Computed values

When Lu2O3 (I213) is measured, the volume is 13.94 Å³/atom (diffraction). PBEsol gives A-type Lu2O3 a cell volume per atom of 12.6 Å3/atom.
PET-OMat-S (machine-learned potential) gives Co3NiSi4 [R3] (-1.5% biaxial strain in the (0001) plane) a cell volume per atom of 10.8 Å3/atom.